SbBP2 (P3m1) was studied in r2SCAN, where its near-Fermi-level density of states (DOS, window half-width ≈ 0.4 eV) equals 0.196 states/eV per atom.
InGaPAs (Pmm2) (+0.75% biaxial strain in the (001) plane) was studied in PBE, where its cell parameter a equals 4.142 Å, its b equals 4.169 Å, its c lattice constant equals 5.839 Å, its D_calc equals 4.783 g/cm³, its mean NN distance equals 2.493 Å and its shortest In nearest-neighbour distance equals 2.578 Å.
Au3Pd4Sn2 (P-3m1) was studied in PBEsol, where its cell volume per atom equals 19.7 Å³/atom.
Ba2ZrTiO6 (P4/mmm) (biaxial ε_∥ = -1.5%, (110) plane) was studied in PBE, where its strain energy per atom equals 6.948 meV atom⁻¹ and its mean in-plane stress (negative in compression) equals -5.189 GPa.
Within r2SCAN, α-tungsten monoboride (I41/amd) (biaxial ε_∥ = +1.6%, (001) plane) is found to have a strain along the (001) plane normal of -1.171 %.
Within PET-OMat-S+D3(BJ) (machine-learned potential), Ge3SiO8 (Immm) (-2.4% strain applied along the [100] axis) is found to have a strain energy per atom of 7.683 meV atom⁻¹ and a uniaxial stress σ (positive in tension) of -11.40 GPa.
Within PBEsol, InGa3P4 (R3m) is found to have a cell parameter a of 3.919 Å, a c lattice constant of 38.55 Å, a D_calc of 4.352 g/cm³, a mean NN distance of 2.371 Å, a shortest P nearest-neighbour distance of 2.342 Å and a longest center-to-vertex distance in the P coordination polyhedron of 2.535 Å.
Within HSE06@PBE, h-boron nitride (biaxial ε_∥ = -4.5%, (0001) plane) is found to have a calculated E_gap of 5.23 eV. Experimentally, unstrained BN (hexagonal, P63/mmc) has a band gap of 5.96 eV (quasi-direct).
HgGeBi2 (P3m1) was studied in PBEsol, where its cell volume per atom equals 34.9 Å³/atom.
beta-sodium disulfide was studied in r2SCAN, where its calculated E_gap equals 1.67 eV.
Ru5Pt3 (Pmm2) was studied in PBE, where its longest center-to-vertex distance in the Pt coordination polyhedron equals 2.879 Å.
Within PBE, InAlP2 (P-4m2) (+2.4% [001] uniaxial strain, lateral dimensions fixed) is found to have a calculated direct gap E_g,dir of 1.572 eV. In the lab, Al0.5In0.5P (alloy, F-43m) shows a smallest direct gap of 2.69 eV (film, 5 K).